Simulation summary

DD-r²SCANH predicts that YMoN₃ in Ama2 has a calculated band-gap energy of 2.03 eV.
DFT (r2SCAN) predicts that Fr2PdF5 in P4/mmm (+0.5% biaxial strain in the (001) plane) has a calculated band-gap energy of 0.00 eV.
HSEsol gives Pt₆CdAl in P4/mmm a calculated band-gap energy of 0.00 eV.
hybrid DFT (HSE06) predicts that orthorhombic SrCuO₂ has a calculated band-gap energy of 0.00 eV. As measured, it has an optical gap of 1.42 eV (roughly, for light polarised along the Cu–O chains, at 300 K, by optical absorption and photoreflectance, on a single crystal).
DFT (r2SCAN) predicts that Mn₂VGa₃ in P4/mmm has a calculated band-gap energy of 0.00 eV.
HSEsol predicts that Ba₃Cu₆SiGe₂ in C2/m (C2/m order with 56% unlike pairs) has a calculated band-gap energy of 0.00 eV.
DFT (r2SCAN) gives LiScHfCoCu₂Al₃ in Pm a calculated band-gap energy of 0.00 eV.
DSH gives C₈H₈I₄ in P2₁/c (+3% uniaxial strain along [010], other dimensions held) a calculated band-gap energy of 4.63 eV.
DFT-PBEsol predicts that CsGaTe₂ in Ama2 (+0.75% shear strain between [100] and [001]) has a calculated band-gap energy of 1.25 eV.
sX-LDA gives In₂Cu₂BiSb in P4̄m2 a calculated band-gap energy of 0.00 eV.
DFT (r2SCAN) predicts that NaFe₂BiO₆ in R3 (no spin) has a calculated band-gap energy of 0.00 eV.
HSE06+D3 predicts that ordered Sb₂S₁.₅SeTe₀.₅ in P3m1 (+0.75% uniaxial strain along [1-100]) has a calculated band-gap energy of 0.67 eV.
DFT (LDA) predicts that MgTiO3 in P4mm has a calculated band-gap energy of 2.84 eV. Experimentally, MgTiO3 (geikielite, R-3) has a band gap of 3.7 eV.
GAM gives ZrFeRh₄ in F4̄3m a calculated band-gap energy of 0.00 eV.
N12-SX gives PbBi₂Te₂Se₂ in P2/m (-1.5% uniaxial strain along [100]) a calculated band-gap energy of 0.75 eV.
AM05 gives SrAu₄Sn in F4̄3m a calculated band-gap energy of 0.00 eV.
AM05 gives BaS in P6₃/mmc (+6.75% shear strain between [0001] and [11-20]) a calculated band-gap energy of 1.97 eV. When unstrained BaS (Fm-3m) is measured, the band gap is 4.0 eV.
hybrid DFT (HSE06) gives Sr3HfGeO7 in I4mm a calculated band-gap energy of 4.38 eV.
DFT-PBEsol predicts that Y4Ni3Pt in P4/mmm has a calculated band-gap energy of 0.00 eV.
LAK gives Ag₂GaAsSe₄ in I4̄ a calculated band-gap energy of 1.16 eV.
vdW-DF2 gives MnCoF₆ in R3̄ (remark: not the ground state) a calculated band-gap energy of 0.52 eV.
rVV10 predicts that C10H8I2N2Pt in C2/c (at 6 GPa) has a calculated band-gap energy of 1.21 eV.
PBEsol+DMFT gives RhCo₃Ag₃Au in P4̄m2 a calculated band-gap energy of 0.00 eV.
DFT (r2SCAN) gives ordered Sn₂HgS₁.₅Te₁.₅ in Pm (at 4 GPa) a calculated band-gap energy of 0.55 eV.